Formula; Symmetry; System; Functional; Remark; V/N [Å3/atom]; measured
Mn3Si; Fm-3m; -; r²SCAN+rVV10; -; 12.1; volume = 11.71 Å³/atom (diffraction)
CoRh3Ru4; Pm; (001) biaxial strain, ε = +1.6%; MACE-MPA-0 (machine-learned potential); -; 13.9; -
Sn2Y; I4_1/amd; -; r2SCAN meta-GGA; -; 28.6; -
Ba2KO6I; R-3; uniaxial strain ∥ [11-20]: -0.8%; HSE06 hybrid DFT; -; 16.4; -
ordered Hf0.25Zr0.75Sb0.5As0.5; P3m1; -; HSE06 hybrid DFT; -; 21.9; -
PdPtSi; Pnma; -; DFT (PBEsol); -; 14.3; -
CuCPS; R3m; -; DFT (PBEsol); -; 19.2; -
delafossite silver aluminium oxide; R-3m; -; MACE-MPA-0 (machine-learned potential); -; 11.5; AgAlO2 (P63/mmc): volume = 11.09 Å³/atom (diffraction)
CrNb3; C2/m; -; r2SCAN meta-GGA; -; 16.4; -
In5N2P2Sb; R3m; 2 GPa; r2SCAN meta-GGA; -; 22.4; -
RhNiCo2W2; C2; (001) biaxial strain, ε = +1.6%; PET-OMAD-S (machine-learned potential); -; 12.8; -
Cs2KSbF6; Fm-3m; -; r2SCAN meta-GGA; -; 21.2; -
CTe2; Pbcn; at 2 GPa; r²SCAN+rVV10; -; 28.7; -
Ti5Ir; Cmmm; -; DFT (PBEsol); -; 15.5; -
AuSrAs; P-6m2; (0001) biaxial strain, ε = -1.2%; PET-OMAD-S (machine-learned potential); -; 24.0; -
GaCu2Mn; P4/mmm; -; DFT-LDA; "not the ground state; doubtful: it relaxed to a cell whose proportions differ from the given one's by over 8%"; 11.7; -
Co2Ag2In3Sb3; P3m1; -; r2SCAN meta-GGA; -; 21.3; -
Ti2P2O9; P2_1/c; uniaxial strain ∥ [010]: +0.8%; HSE06 hybrid DFT; -; 15.6; unstrained Ti2P2O9 (P-1): volume = 14.88 Å³/atom (diffraction)
W5Ta7; Cmmm; -; EAM (force field); -; 17.0; -
SnThS3; P2_1/m; -; r2SCAN meta-GGA; -; 25.4; -
Sr2GeO4 (strontium orthogermanate); Ama2; -; rigid-ion Morse (force field); -; 16.2; -
PbRb2Se2O8; R-3m; -; HSE06 hybrid DFT; -; 16.7; -
LaRu2Si; Cmcm; at 4 GPa; optPBE-vdW; -; 18.9; -
Li3MgO; Pm-3m; -; OFR2; -; 13.5; -
ordered Hf0.2Zr0.8Zn; P4/mmm; -; PET-OMat-S (machine-learned potential); -; 18.5; -
L21 SnCuNi2; -; (111) biaxial strain, ε = -3%; DFT (PBEsol); -; 12.4; unstrained SnCuNi2 (Fm-3m): volume = 13.05 Å³/atom (diffraction)
Sn2In4AgLiSr2; Amm2; -; DFT (PBEsol); -; 26.0; -
SnCd3SeTe3; R3m; -; DFT (PBEsol); -; 26.7; -
Ga4Al3As7; R3; -; SOGGA; -; 22.6; -
In2Te3 (indium sesquitelluride); P3m1; -; BEEF-vdW; -; 39.8; In2Te3 (F-43m): volume = 35.18 Å³/atom (diffraction)
ordered GaAs0.4Sb0.6; R3m; -; DFT (PBEsol); -; 26.2; -
chalcopyrite zinc germanium diphosphide; -; (110) biaxial strain, ε = -1%; DFT (PBEsol); -; 19.4; unstrained ZnGeP2 (I-42d): volume = 20.05 Å³/atom (diffraction)